Calculated properties

Cu2Ag5In3 (space group Pm) (-1.5% (001) biaxial strain) was studied in DFT (PBE), where its electronic DOS in a window of about ±0.2 eV centered on the Fermi energy equals 0.337 states/eV per atom, its total energy per atom referenced to zero strain equals 2.187 meV/atom and its mean in-plane normal stress in the tension-positive convention equals -1.305 GPa. Experimentally, HgTe (F-43m) has a Poisson's ratio of 0.344 (isotropic average of measured elastic constants) and a longitudinal speed of sound of 2.76 km/s (298 K). Experimentally, HgTe (sphalerite, F-43m) has a Debye temperature of 144 K (0 K). wurtzite HgTe (space group P63mc) (started as wurtzite) was studied in DFT (PBEsol), where its C44 equals 11.34 GPa, its Poisson's ratio (Voigt–Reuss–Hill average) equals 0.352, its longitudinal wave velocity of the polycrystalline aggregate equals 2.753 km s⁻¹, its polycrystalline shear wave velocity equals 1.315 km s⁻¹ and its Debye temperature ΘD from the average sound velocity equals 135.1 K.